1. Sn2GeSi (P3m1), In substituting for Sn (next to 1 Si and 3 Sn), 25% In: r2SCAN meta-GGA lattice constant a 4.184 Å, lattice constant c 14.55 Å, mean distance from the doped site to its 4 nearest neighbours 2.770 Å, change in volume per atom -1.354 %
2. IrNiCu (P3m1): GGA-PBE lattice constant a 2.650 Å, lattice constant c 6.292 Å, density 13.64 g/cm³, mean distance to the nearest neighbour 2.544 Å, mean distance from Ni to its 12 nearest neighbours 2.601 Å
3. ordered Sn0.125Si0.375Ge0.5 (P-43m, no. 215), Ga-on-Sn substitution, 1 out of 4: r2SCAN meta-GGA lattice constant a 5.658 Å, mean distance from the doped site to its 4 nearest neighbours 2.417 Å, change in volume per atom -1.491 %
4. ordered Ge0.25Si0.75 (Fmm2, no. 42), P-on-Si substitution (next to 1 Ge and 3 Si), 4.17% P doping: GGA-PBE lattice constant a 3.895 Å, lattice constant b 9.532 Å, lattice constant c 9.662 Å, mean distance from the doped site to its 4 nearest neighbours 2.380 Å, change in volume per atom -0.326 %
5. PdPtGe2 (Pmc21): GGA-PBEsol lattice constant a 3.647 Å, lattice constant b 6.135 Å, lattice constant c 5.726 Å, density 11.58 g/cm³, mean distance to the nearest neighbour 2.485 Å, mean distance from Ge to its 6 nearest neighbours 2.573 Å
6. Hf2ZrCN2 (P3m1, no. 156), Bi-on-Hf substitution (next to 3 C and 3 N), 1 out of 8: r2SCAN meta-GGA lattice constant a 3.284 Å, lattice constant c 8.035 Å, mean distance from the doped site to its 6 nearest neighbours 2.455 Å, change in volume per atom 3.328 %
7. NaCu2 (Fd-3m), La substituting for Na, 1 in 8: r2SCAN meta-GGA lattice constant a 7.209 Å, mean distance from the doped site to its 16 nearest neighbours 3.069 Å, change in volume per atom 2.846 %
8. alpha-Bi2Se3: PBE+D3(BJ) lattice constant a 4.142 Å, lattice constant c 28.38 Å; vs expt.: a = 4.14, c = 28.701 Å (rhombohedral, 300 K, hexagonal setting, powder XRD)